First-principles data

[r²SCAN] Zn2Al3MnS8 (R-3m): net magnetization = 0.29 μ_B/atom
[PBEsol] intermetallic MnAl10Au2 (C2/m, no. 12), widely separated impurity pair: density of states within about 0.4 eV of the Fermi energy = 0.440 states/eV per atom, spin polarization around the Fermi energy = -1.63 %, total spin magnetic moment of the cell = 0.340 Bohr magnetons, maximum site-projected spin moment = 0.345 Bohr magnetons, pair interaction energy E_int (negative values indicate attraction) = 0.021 eV
[PBEsol] MgYAg (P-62m): computed VBM–CBM gap = 0.00 eV
[r2SCAN+D4] Ag2CdP2S6 (C2/c, no. 15), two-dimensional structure, 1 monolayer: computed VBM–CBM gap = 2.53 eV; vs lab value: bulk Ag2CdP2S6 (C2/c): band gap 2.49 eV (298 K, diffuse reflectance)
[vdW-DF3-opt2] CdHg3ZnS5 (cadmium mercury zinc sulfide) (Cm, no. 8), neutral Hg vacancy (site 3 of 3), 30-atom simulation cell: computed energy gap between occupied and unoccupied states = 0.000 eV
[PET-OMat-S (machine-learned potential)] SrRhAs (strontium rhodium arsenide) (P63/mmc, no. 194): bulk modulus B = 67 GPa
[r²SCAN] CaMgTe2Mo2O12 (P-4) (remark: doubtful: it includes the strain energy of another functional's geometry): ΔE_mix vs. P21212 MgTeMoO6 and P21212 CaTeMoO6 = -1.982 meV/atom
[HSEsol] (11-20) CaMg2AsSb surface (P3m1, no. 156), 11.2 Å thick film: ionisation energy = 4.74 eV